Calculated properties

## AlIn2Ga3As6 in No. 157, (10-10) face, t_film = 6.1 Å
RPBE results
ionization energy: 4.95 eV

## BAlAsSb in No. 160, (11-20) face, t_film = 3.8 Å
HSEsol results
ionization energy: 5.76 eV

## PbSe in No. 63, ultrathin sheet, 2-layer
rev-vdW-DF2 results
ionization energy: 4.64 eV

## InGa2Al2P5 in No. 44, (100) face, t_film = 5.9 Å
SCAN results
ionization energy: 5.43 eV

## Ga4AlP4As in No. 44, (100) face, t_film = 3.9 Å
MS2 results
ionization energy: 5.65 eV

## Hf2TiSe6 in No. 148, ultrathin sheet, 1L
PBE+D3(BJ) results
ionization energy: 5.25 eV

## rock-salt SnSe, (001) face, t_film = 9.0 Å
HSE06 results
ionization energy: 4.30 eV
experiment: SnSe (orthorhombic (GeS-type, Pnma)): ionisation energy 4.92 eV ((100) face, XPS secondary cut-off)

## SiGe2N4 in No. 11, (010) face, t_film = 7.6 Å
PBEsol results
ionization energy: 5.94 eV

## Si3H, ultrathin sheet
r2SCAN results
ionization energy: 4.99 eV

## w-BN in No. 186, (10-10) face, t_film = 6.6 Å
PBEsol results
ionization energy: 5.71 eV

## alpha-GeS, ultrathin sheet, 3-layer
optB88-vdW results
ionization energy: 5.15 eV
experiment: GeS (orthorhombic (GeS-type, Pnma)): ionisation energy 5.7 eV (photoemission)

## RbAgHfTe3 in P21/m, (010) surface, 8.3 Å film
PBEsol results
ionization energy: 4.65 eV

## MgZnSe2 in R3m, (11-20) surface, 8.3 Å film
HSE06@PBE results
ionization energy: 6.64 eV

## HfNCl in No. 59, ultrathin sheet, 1L
HSE03 results
ionization energy: 6.76 eV

## Bi2NbVO8 in No. 119, (100) face, t_film = 11.1 Å
r2SCAN results
ionization energy: 7.52 eV

## Mg2CdZnS4 in No. 166, (11-20) face, t_film = 7.4 Å
LAK results
ionization energy: 5.57 eV

## ZrTe5, ultrathin sheet
PBEsol results
remark: doubtful: the k-points may have missed a band edge, or a crossing of bands
ionization energy: 4.50 eV

## Sb2Se2Te in No. 160, ultrathin sheet, 1L
LDA results
remark: doubtful
ionization energy: 5.19 eV

## Nb2O5 in Pmmn, (100) surface, 9.5 Å film
PBE results
ionization energy: 6.29 eV
experiment: Nb2O5 (phase not stated): ionisation energy 7.79 eV

## InSe in R3m, sheet, 3 layers
HSE06@PBE results
ionization energy: 5.81 eV

## ordered Si0.5Ge0.5O2 in No. 113, (100) face, t_film = 8.7 Å
r2SCAN results
ionization energy: 8.84 eV

## MgZn2Te3 in No. 156, (11-20) face, t_film = 8.7 Å
PBEsol results
ionization energy: 5.42 eV

## ordered Sr0.5Ca0.5H2 in No. 26, (010) face, t_film = 20.8 Å
BLYP+D3(BJ) results
ionization energy: 3.67 eV

## A-La2O3, (10-11) face, t_film = 11.8 Å
HSE06@PBE results
ionization energy: 3.14 eV

## Bi2O2Te in No. 139, (101) face, t_film = 3.8 Å
PBE results
ionization energy: 4.63 eV

## YScInN3 in No. 156, (11-20) face, t_film = 10.0 Å
r2SCAN results
ionization energy: 3.77 eV

## M'-YTaO4, (010) face, t_film = 16.3 Å
PBEsol results
ionization energy: 7.64 eV

## ZnSnO3 in C2/m, (001) surface, 22.6 Å film
PBE results
ionization energy: 7.53 eV

## SnGeO4 in Pmn21, (100) surface, 6.2 Å film
PBE results
ionization energy: 7.60 eV

## SnGeSeTe in R3m, (11-20) surface, 4.2 Å film
HSE06 results
ionization energy: 5.25 eV

## WS2 in No. 194, ultrathin sheet, 3-layer
MS2 results
ionization energy: 5.29 eV
experiment: WS2 (R3m): ionisation energy 5.74 eV (film, 1 layer)

## YInSSe2 in No. 160, ultrathin sheet, 1L
PBE+D3(BJ) results
remark: doubtful
ionization energy: 6.88 eV